Task: estimate the DFT-HSE06 result for W5Si3 [I4/mcm] (+1.6% biaxial strain in the (110) plane, other dimensions held).
Answer: computed band gap 0.00 eV
In experiments on unstrained W5Si3 (I4/mcm), the band gap is 0 eV (a metal, no gap).

Task: estimate the DFT-r2SCAN result for Rh7Al [Fm-3m] (-0.75% biaxial strain in the (001) plane).
Answer: computed band gap 0.00 eV

Q: What does DFT-HSE06 give for SrAg2SnSe4 [I-42m] (remark: doubtful)?
A: The computed band gap is 0.35 eV.

Q: What does PBE0-1/3 give for Ga3Se2S [P3m1] (at 8 GPa)?
A: The computed band gap is 2.50 eV.